Simulation summary

At the PBE level, Hf5Ti5Nb2 in Pc (2 + 2 superlattice) shows a volume of 19.6 Å³ per atom.
When LiNbO3 (R-3c) is measured, the volume is 10.29 Å³/atom (diffraction). At the PBE level, paraelectric LiNbO3 in R-3c shows a volume of 10.9 Å³ per atom.
According to PBE, Ge2SnSiO8 in P1 (2/2 SL) has a volume of 16.4 Å³ per atom.
At the PET-OMat-S (machine-learned potential) level, LuSc in P-6m2 shows a volume of 27.1 Å³ per atom.
At the r2SCAN level, MgGeAs2 in I-42d shows a volume of 24.6 Å³ per atom.
At the SevenNet-0 (machine-learned potential) level, La2SbF2Cl in P4mm (remark: doubtful: it relaxed to a cell whose proportions differ from the given one's by over 8%) shows a volume of 23.0 Å³ per atom.
At the PBEsol level, CuAu-ordered Ga2PAs shows a volume of 21.3 Å³ per atom.
At the rSCAN level, TaNbAsP in Imm2 (1/1 SL) shows a volume of 16.6 Å³ per atom.
According to MACE-MPA-0 (machine-learned potential), GaAlSiO in P3m1 has a volume of 18.5 Å³ per atom.
According to PBEsol, PdPtSi2 in P2_1/m (3/3 SL) has a volume of 14.7 Å³ per atom.
In experiments on InGaO3 (P63/mmc), the volume is 11.42 Å³/atom (diffraction). According to PBEsol, InGaO3 in R3c has a volume of 11.1 Å³ per atom.
According to PBE, Au2CuIn in Pmmm has a volume of 17.5 Å³ per atom.
At the PBEsol level, In2PSb in P-4m2 shows a volume of 29.8 Å³ per atom.
According to PBEsol, LiCuF2 in P6_3/mmc has a volume of 9.2 Å³ per atom.
According to PBEsol, CoRhNi2Cu2 in P3m1 (1 + 1 superlattice) has a volume of 11.4 Å³ per atom.
According to SevenNet-0 (machine-learned potential), TaSbNb2C2S2 in Pmn2_1 (2/2 SL) has a volume of 15.0 Å³ per atom.